DFT results

At the r²SCAN level, Ga substituting for Hg (site 1 of 2) in Cd3Hg2Zn2S7 (Cm) (1 in 6) shows an a-axis lattice constant of 6.999 angstrom, a b lattice parameter of 4.041 angstrom, a c of 23.57 angstrom, an average bond length at the dopant site (4 nearest neighbors) of 2.306 angstrom and an atomic volume change ΔΩ/Ω_0 of -0.589 %.
At the r²SCAN level, Bi2K4Zn (#20) shows an a-axis lattice constant of 6.281 angstrom, a b lattice parameter of 10.56 angstrom and a c of 17.33 angstrom. Measurements on it find a = 6.176, b = 10.596, c = 17.466 Å (293 K, diffraction, on the paper's own axes).